Computed values

NiCoW₂Si₂ [R-3m]; r2SCAN+rVV10; volume per atom 14.4 Å^3/atom
NaLaSeSO₈ [P3m1], on the lattice of LaAgSeSO8; GW (G0W0@r2SCAN); calculated band gap E_g 7.57 eV
CrTa4NbB6 [P2/m]; PBEsol; E_f -0.53 eV per atom
Ga₅FeZr₆ [Immm]; PBEsol; net magnetic moment μ 0.12 μB per atom
ZnIr₃V₂ [P4/mmm]; PBEsol; density of states N(E) averaged over approximately E_F ± 0.2 eV 0.886 states/eV per atom
manganese dichloride [P2₁], on the lattice of CrCl2; HSE06; net magnetic moment μ 0.00 μB per atom
Cr₂GdGe₂ [I4/mmm], on the lattice of NpCr2Ge2; rMS-RPBEl; net magnetic moment μ 1.40 μB per atom
BiSb₃S₃ [R-3m], +1% biaxial strain in the (0001) plane; r2SCAN+D3(BJ); density of states N(E) averaged over approximately E_F ± 0.4 eV 0.088 states/eV per atom; elastic strain energy 1.542 meV per atom; mean in-plane stress σ_∥ (positive = tensile) 0.893 GPa
Ga₃AuZr₂ [R-3m]; LDA+SOC; density of states N(E) averaged over approximately E_F ± 0.2 eV 0.528 states/eV per atom
delafossite silver gallate [R-3m], +0.8% uniaxial strain along [0001]; LDA (remark: doubtful); reciprocal of the direction-averaged inverse hole effective mass 0.608 m0
SrPbHf2O6 [Imm2], +1.5% biaxial strain in the (100) plane; PBEsol; calculated direct gap E_g,dir 3.530 eV
alpha-elemental nitrogen [Pa-3], at 1 GPa; HSE12 (remark: doubtful: the result may owe much to the strain of another method's geometry); calculated band gap E_g 9.95 eV [measured: N2 (Pa-3): optical gap 8.5 eV (film, 6 K, VUV absorption)]
C6H8B2O4 [P-1], +2.4% biaxial strain in the (010) plane, other dimensions held; r2SCAN+D3(BJ); effective mass of electrons 1.38 m0
Zr₃Ca₄O₁₀ [I4/mmm]; MACE-MPA-0 (machine-learned potential) (remark: without LO-TO splitting); highest-frequency Γ mode without LO–TO splitting 793 cm⁻¹
Sc₂MgGeN₄ [I-42m]; HSE06; a 4.789 angstrom; length of lattice vector c 9.193 angstrom; ρ 3.826 g/cm³; average nearest-neighbor distance ⟨d_NN⟩ 1.966 angstrom; distance from germanium to the closest atom in its first coordination shell 1.882 angstrom; first-shell Ge bond distance (max.) 1.882 angstrom
PdCr₂Se₆ [P-31m], at 2 GPa; PBEsol; net magnetic moment μ 0.51 μB per atom